Calculated properties

Task: estimate the r2SCAN meta-GGA result for Mg3WN4(010) surface (Pmn21).
Answer: IE (semilocal DFT) 5.15 eV and semi-local DFT electron affinity (EA) 1.03 eV

Q: What does r2SCAN meta-GGA give for Zr5Ge3B (P63/mcm)?
A: The formation energy per atom is -0.9 eV/atom.

Task: estimate the derived from HSE06, and from the study of self-trapping (r2SCAN, with the carrier's self-interaction removed), with any spin-orbit correction result for Ba2RuO5 (I4mm).
Answer: computed band gap (including any spin-orbit correction) minus the self-trapped hole level depth 1.32 eV

Task: estimate the the study of doping limits (r2SCAN+rVV10, against HSE06's band edges) result for monocalcium aluminate (P21/m).
Answer: n-type doping limit (E_CBM − EF) 1.19 eV and p-type doping limit relative to the valence band maximum 0.67 eV

Task: estimate the r2SCAN meta-GGA result for LuNiGa4(100) surface (Cmcm) (nonmagnetic calculation).
Answer: surface energy σ 1.2 J/m2

Task: estimate the HSE06 hybrid DFT result for lithium hafnate (C2/c).
Answer: computed smallest direct gap 6.10 eV and computed electronic band gap Eg with SOC included 5.99 eV

Task: estimate the r2SCAN meta-GGA result for K3Tb(PO4)2 (P21/m).
Answer: ρ_calc 3.98 g cm⁻³ and formation energy with respect to competing phases -44 meV atom⁻¹

Task: estimate the r2SCAN meta-GGA result for iridium disulfide (P-3m1).
Answer: cell volume per atom 18 Å³/atom
Measurements on IrS2 (Pnma) find a volume of 16.54 Å³/atom (diffraction).

Task: estimate the r2SCAN meta-GGA result for a N_i center in Zr5NbC6 (C2/m).
Answer: N-induced change in net cell magnetic moment (one atom added) 0.00 μB

Q: What does HSE06+D3 give for BiGa35Se36 (P3m1)?
A: The computed band-gap energy is 1.3 eV.

Q: What does r2SCAN+rVV10 give for BaEuN2 (C2/m)?
A: The ρ_calc is 6.15 g cm⁻³, the formation energy with respect to competing phases is 64 meV atom⁻¹, the crystal binding energy relative to isolated atoms is 4.44 eV/atom and the DOS at EF is 0.74 per eV per atom.

Q: What does HSE06 hybrid DFT give for M'-type yttrium tantalate?
A: The computed smallest direct gap is 6.15 eV, the ρ_calc is 7.53 g cm⁻³ and the formation energy with respect to competing phases is -61 meV atom⁻¹.
Experimentally, YTaO4 (C2/c) has an optical gap of 5.0 eV (single crystal, absorption edge from Tauc plots of polarized transmittance). Experimentally, YTaO4 (M' monoclinic, P2/c) has a density of 7.55 g/cm³ (lightly doped phosphor).

Q: What does r2SCAN meta-GGA give for InAlO3 (C2/m)?
A: The shear modulus of elasticity is 73 GPa and the Young's modulus E is 190 GPa.

Q: What does r2SCAN+D4 give for VS2Cl2 (P-1)?
A: The barrier height for layer gliding is 2.32 meV Å⁻².

Q: What does RPBE give for the (131) surface of TaPd5 (Cmmm) (slab: large)?
A: The oxygen adsorption energy calculated with the RPBE functional is -0.97 eV, the CO adsorption energy (RPBE) is -1.17 eV and the difference in adsorption energy (O minus CO) calculated with the RPBE functional is 0.196 eV.

Q: What does HSEsol give for ordered Mg0.25Hg0.0625Cd0.6875Te (I-42m)?
A: The computed band-gap energy is 1.8 eV.

Q: What does r2SCAN meta-GGA give for ThSiTe (I4/mmm)?
A: The ρ_calc is 7.97 g cm⁻³, the formation energy with respect to competing phases is 32 meV atom⁻¹, the crystal binding energy relative to isolated atoms is 5.30 eV/atom and the DOS at EF is 0.20 per eV per atom.
Experimentally, ThSiTe (tetragonal, P4/nmm) has a density of 7.97 g/cm³ (powder, directly measured).

Task: estimate the r2SCAN meta-GGA result for Sc5Se7 (C2/m).
Answer: computed band-gap energy 0.0 eV

Task: estimate the DFT (PBEsol) result for Fe3GaSi2 (P6/mmm).
Answer: cell volume per atom 13 Å³/atom

Task: estimate the r2SCAN meta-GGA result for MgRu2P(010) surface (Cmcm).
Answer: ΔE_H2O* (r2SCAN) -0.78 eV, ΔE_NH3* (r2SCAN) -0.75 eV and H2O adsorption energy minus NH3 adsorption energy with the r2SCAN meta-GGA functional -0.023 eV

Q: What does r2SCAN meta-GGA give for HfTiRe(100) surface (Imma)?
A: The surface energy σ is 2.7 J/m2.

Task: estimate the r2SCAN meta-GGA result for Mg3Ag2 (R-3m).
Answer: shear modulus of elasticity 30 GPa and Young's modulus E 77 GPa

Task: estimate the r2SCAN, averaged at 300 K, over all directions result for YBi15O24 (Pm).
Answer: average hole effective mass 3.99 mₑ

Task: estimate the r2SCAN meta-GGA result for Ta4NbGe3(213) surface (I4/mcm).
Answer: surface energy σ 2.0 J/m2

Task: estimate the r2SCAN+rVV10 result for PbSc3Te2 (Immm).
Answer: ρ_calc 6.47 g cm⁻³, formation energy with respect to competing phases 18 meV atom⁻¹, crystal binding energy relative to isolated atoms 4.55 eV/atom and DOS at EF 0.41 per eV per atom

Task: estimate the r2SCAN meta-GGA result for LiAg40Au15 (P1).
Answer: cell volume per atom 17 Å³/atom

Task: estimate the r2SCAN+rVV10 result for Cd2Ir2O7 (Fd-3m).
Answer: formation energy per atom -1.1 eV/atom

Task: estimate the r2SCAN meta-GGA result for Ba5Sn3(103) surface (I4/mcm).
Answer: surface energy σ 0.5 J/m2

Q: What does r2SCAN meta-GGA give for PdV47N24 (Cm)?
A: The computed band-gap energy is 0.0 eV.

Q: What does r2SCAN meta-GGA give for ScFe4Al8 (I4/mmm)?
A: The ρ_calc is 4.36 g cm⁻³, the formation energy with respect to competing phases is -30 meV atom⁻¹, the crystal binding energy relative to isolated atoms is 4.33 eV/atom and the DOS at EF is 0.45 per eV per atom.

Q: What does r2SCAN, against HSE06's band edges give for an Al_i center in ferroelectric orthorhombic zirconia?
A: The EC − ED is 0.85 eV, the acceptor level above the VBM is 4.70 eV and the deepest defect level measured from the nearest band edge is 1.12 eV.

Task: estimate the HSE06+TS (on r2SCAN+rVV10's structures) result for Nb2NiS5 (Cmcm) (scheme: MBD-FI, parts: layers).
Answer: exfoliation energy from HSE06 with the Tkatchenko–Scheffler correction 32.3 meV Å⁻²